Simulation summary

RuCu4Al2 (I4mm) / MACE-MPA-0 (machine-learned potential) / volume 13.1 A^3/atom
NiZrGe (Pnma) / r2SCAN / volume 15.5 A^3/atom
germanium (Ge) (P4_2/mnm) / PET-MAD-S 1.6+D3(BJ) (machine-learned potential) / volume 25.9 A^3/atom; vs observed: Ge (Fd-3m): volume = 22.63 Å³/atom (diffraction)
Mo4S3Te5 (Cm) / LDA / volume 21.5 A^3/atom
Sc8C4S2TeSe (Imm2) / PET-OMAD-S (machine-learned potential) / volume 15.8 A^3/atom
W4ZrHf (F-43m) / optB88-vdW / volume 18.4 A^3/atom
Pb2Ca (Pnma) / r2SCAN / volume 30.9 A^3/atom
La3Al2Sn2 (Immm) / PBEsol / volume 28.2 A^3/atom
Ga2AgNaSe4 (I-4) / r2SCAN / volume 25.8 A^3/atom
K8Na4P2BiSb (Imm2) / r2SCAN / volume 34.3 A^3/atom
VGeO4 (I4_1md) / r2SCAN / volume 9.6 A^3/atom
HgBe3S4 (P-43m) / PET-MAD-S 1.6 (machine-learned potential) / volume 17.0 A^3/atom
Ag3CuV6 (Amm2) / PET-OMat-S (machine-learned potential) / volume 14.7 A^3/atom
Al6PtBa (P4/mmm) / PBEsol / volume 20.4 A^3/atom
V3NbSr5O15 (P3m1) / PBEsol / volume 12.0 A^3/atom
Sc6Cu4AlIn (I4/mmm) / PBEsol / volume 17.8 A^3/atom
Sn4AuSb (C2/c) / PET-OMAD-S (machine-learned potential) / volume 25.7 A^3/atom
Mn6GeGa (Amm2) / PBEsol / volume 11.6 A^3/atom
chromium diarsenide (CrAs2) (Cmc2_1) / PBEsol / volume 14.9 A^3/atom
SnFeLaN (P4/nmm) / MACE-MPA-0 (machine-learned potential) / volume 17.9 A^3/atom
Ag4La3Mg4 (Immm) / PBEsol / volume 24.2 A^3/atom
RaAs2O6 (P-31m) / PET-MAD-S 1.6 (machine-learned potential) / volume 14.0 A^3/atom
Ni6Pt4YLa (Immm) / PET-OMat-S (machine-learned potential) / volume 16.0 A^3/atom
BiSnBa2O6 (Fm-3m) / r2SCAN / volume 15.5 A^3/atom
Sn2In (I4/mmm) / TM / volume 25.5 A^3/atom
Ca3RhCu (P21/m) / r2SCAN / volume 24.7 A^3/atom
Ti2Pt3Zn2 (R-3m) / r2SCAN+SOC / volume 16.1 A^3/atom
InAu2SbBi2 (R3m) / r2SCAN / volume 27.2 A^3/atom
Ti3Zr2N5 (Immm) / PET-OMat-S (machine-learned potential) / volume 10.7 A^3/atom
CuPd3Ba3 (C2/m) / MACE-MPA-0 (machine-learned potential) / volume 29.4 A^3/atom
InPu (P4/mmm) / PBEsol / volume 23.8 A^3/atom
manganous oxide (MnO) (P-62m) / SOGGA11 / volume 12.0 A^3/atom; vs observed: MnO (Fm-3m): volume = 10.99 Å³/atom (diffraction)